First-principles data

[HSE12] hexagonal diamond Si (space group P63/mmc): computed band gap = 1.22 eV; vs lab value: band gap 1.2 eV (4-layer polytype, optical transmission)
[HISS] Sr2Mg3O5 (space group Immm, No. 71), +1.6% uniaxial strain parallel to [001]: computed band gap = 4.19 eV
[WC] LiIrSe2 (space group P-3m1): computed band gap = 0.65 eV
[HSE06 hybrid DFT] ringwoodite (Mg2SiO4): computed band gap = 6.98 eV; vs lab value: Mg2SiO4 (forsterite, Pnma): band gap 7.8 eV
[rMGGAC] Y3Ru2Pt (space group P4/mmm, No. 123): computed band gap = 0.00 eV
[HSE12] Ta4ZnPd5 (space group Cmmm): computed band gap = 0.00 eV
[DFT (PBEsol)] YCoAl5 (space group P4/mmm, No. 123), +1% uniaxial strain parallel to [100]: computed band gap = 0.00 eV
[HSE12s] GaSb (space group R-3m, No. 166), +2% [0001] uniaxial strain, lateral dimensions fixed: computed band gap = 0.38 eV; vs lab value: unstrained GaSb (F-43m): band gap 0.73 eV (298 K)
[SCAN0] Rb2AsAgCl6 (space group Fm-3m, No. 225): computed band gap = 2.89 eV
[HSE12s] C40 VSi2 (space group P6222): computed band gap = 0.00 eV; vs lab value: band gap 0 eV (a metal, no gap)
[DD-r2SCANH] Cs2TlInCl4 (space group P2/m, No. 10): computed band gap = 5.11 eV
[r2SCAN+rVV10] Sc2Au4ZnGa (space group P4/mmm): computed band gap = 0.00 eV
[HSE03+SOC] La2InSi2 (space group Immm): computed band gap = 0.00 eV
[M06-SX] AgBa2Br5 (space group C2/c), on the lattice of AgPb2Br5: computed band gap = 3.99 eV
[r2SCAN meta-GGA] Cs2ZnSn (space group Cmcm, No. 63): computed band gap = 0.87 eV
[GW (G₀W₀@HSE06)] γ-Ge3N4 (space group Fd-3m), +2% uniaxial strain along [001]: computed band gap = 3.45 eV